DFT results

* Cd3ZnSe4 (space group P-43m): r²SCAN volume per atom 27.2 A^3/atom
* AgGeSiP3 (space group Cm): r²SCANh volume per atom 20.0 A^3/atom
* CaSnO3 (space group Pnma): r²SCAN, of the electrons alone, at long wavelengths n<sub>max</sub> − n<sub>min</sub> 0.012, real part of the refractive index 1.984
* Sc<sub>2</sub>Ti<sub>2</sub>N<sub>3</sub> (space group No. 12): r²SCAN width of the spectral range with hyperbolic behavior 0.00 eV, chroma 7, CIE L* 74, color coordinate a* -5, CIELAB b* 5, lowest plasma energy E<sub>p</sub> over electric-field directions 2.19 eV
* Zr<sub>5</sub>O<sub>2</sub> (space group No. 15): linear response in r²SCAN λ<sub>e</sub>-ph 0.29
* LaMg<sub>5</sub>Ga<sub>2</sub> (space group No. 71): r²SCAN shear modulus 34 GPa, Young's modulus of elasticity 83 GPa
* Hf<sub>3</sub>SnO<sub>8</sub> (space group No. 3): r²SCAN, of the electrons alone, at long wavelengths n<sub>max</sub> − n<sub>min</sub> 0.069, real part of the refractive index 2.077
* ordered Cd<sub>0.75</sub>Zn<sub>0.25</sub>O (space group No. 31): r²SCAN volume per atom 15.0 A^3/atom
* AgZnGaTe<sub>3</sub> (space group No. 8), temperature: 300, grain: 20, mass of: Te, mass: 79.0: Boltzmann equation in r²SCAN+rVV10, with Te's mass set to 79 mean LTC at 300 K and 20 nm grain size from BTE calculations with the r2SCAN meta-GGA after changing one element's atomic mass 0.98 W m⁻¹ K⁻¹
* PbMg<sub>2</sub>O<sub>4</sub> (space group No. 55): r²SCAN shear modulus 42 GPa, Young's modulus of elasticity 116 GPa
* AuAsSe (space group No. 29): r²SCAN+D4 magnetic moment 0.00 Bohr magnetons per atom
* Rh5B2 (space group C2/c): isotropic Eliashberg theory in r²SCAN T<sub>c</sub> obtained from the isotropic Eliashberg equations with the r²SCAN functional 2.7 K
* Ba<sub>2</sub>InTaO<sub>6</sub> (space group No. 225), pH: 7: a Pourbaix diagram (r²SCAN+rVV10, with tabulated energies of ions and oxides) Gibbs free energy relative to the stable Pourbaix phases at 1.23 V and pH 7 0.17 eV atom⁻¹, proportion of atoms other than O and H forming aqueous or gaseous species at 1.23 V and pH 7 50 %, volume ratio of oxygen-containing solid products to the parent phase at pH 7 and 1.23 V 0.5
* LuZnGaO<sub>4</sub> (space group No. 10), (001)-oriented surface: r²SCAN valence band maximum below the vacuum level 6.66 eV
* WMn<sub>2</sub>Ni<sub>9</sub> (space group No. 123): r²SCAN largest local moment 3.67 μ_B, saturation magnetic polarisation J<sub>s</sub> 0.00 T, unsigned degree of spin polarisation at E<sub>F</sub> 0.00 %, energy of the lowest non-ferromagnetic order relative to the ferromagnetic state -4 meV per magnetic atom
* SrGaO(BO<sub>3</sub>) (space group No. 37): r²SCAN theoretical density 3.72 g/cm³, decomposition energy ΔE<sub>d</sub> (compound minus competing phases) 0 meV/atom, cohesive energy per atom 5.86 eV atom⁻¹